Computed values

Formula, Space group, Method, V/N [Å3/atom], experiment
CaPdSb, Pnma, DFT (PBE), 23, -
LiBi2, "P4/mmm, tetragonal", r2SCAN+rVV10, 27, -
AgAsSe2, "R-3m, rhombohedral", hybrid DFT (HSE06), 21, volume = 22.54 Å³/atom (diffraction)
LiGaAs2O7, "C2, monoclinic", hybrid DFT (HSE06), 11, -
Li2BeO2, "Pbcn, orthorhombic", DFT (r2SCAN), 8, -
lead dithiocyanate, "C2/m, monoclinic", r2SCAN+rVV10, 19, Pb(SCN)2 (C2/c): volume = 18.62 Å³/atom (diffraction)
SrBeSi, P63/mmc, DFT (r2SCAN), 22, -
K2NaCl3, "Cmmm, orthorhombic", DFT (r2SCAN), 29, -
FeSbF6, "R-3, rhombohedral", r2SCAN+U, 15, -
MoTeSe, "Pnnm, orthorhombic", HSE06+D3, 21, -
PbO, Pbcm, hybrid DFT (HSE06), 22, volume = 19.22 Å³/atom (diffraction)
Ti2NbP2H2, R-3m, DFT (r2SCAN), 12, -
K2MgSe2, "Ibam, orthorhombic", r2SCAN+rVV10, 30, -
Li2Ni2MoO5, "P-1, triclinic", r2SCAN+U, 9, -
arsenic trihydroxide, "R3, rhombohedral", r2SCAN+rVV10, 11, -
Ba2LaNbO6, P21/c, DFT (r2SCAN), 16, Ba2LaNbO6 (C2/m): volume = 16.10 Å³/atom (diffraction)